Compound; Symmetry; Case; measured; Functional; Atomic volume [Å³/atom]
B2 NiAl; -; (111) biaxial strain, ε = -1.6%; unstrained NiAl (Pm-3m): volume 11.96 Å³/atom (diffraction); PBEsol; 11.5
rock-salt VC; Fm-3m; -; volume 9.14 Å³/atom (diffraction); rSCAN; 8.9
RuNiGe₂ (ruthenium nickel germanide); Pmn2₁, No. 31; -; -; PBEsol; 13.9
SnGeSeTe; P4mm, No. 99; -; -; LDA; 26.5
BiGaO₃ (bismuth gallium oxide); Imma, No. 74; -; -; SevenNet-l3i5 (machine-learned potential); 12.1
MgZnSi₂O₆; R3, No. 146; -3.6% [112̄0] uniaxial strain; -; r²SCAN; 8.7
PdSi (palladium silicide); P2₁3, No. 198; -; PdSi (Pnma): volume 14.65 Å³/atom (diffraction); vdW-DF-C09; 14.3
Cd8Se3Te5; Pm; -1.2% uniaxial strain along [010]; -; LDA; 30.8